| Crystal | Space group | Functional | Result | expt. |
|---|---|---|---|---|
| NaNbO₂ | P6₃/mmc | r2SCAN meta-GGA | volume 10.9 Å³/atom | volume = 11.01 Å³/atom (diffraction) |
| RbNiO₂ | Cmcm | DFT (PBEsol) | largest atomic moment 0.48 μB; magnetisation 0.00 T; lead of parallel spins over the best other order -1 meV per magnetic atom | - |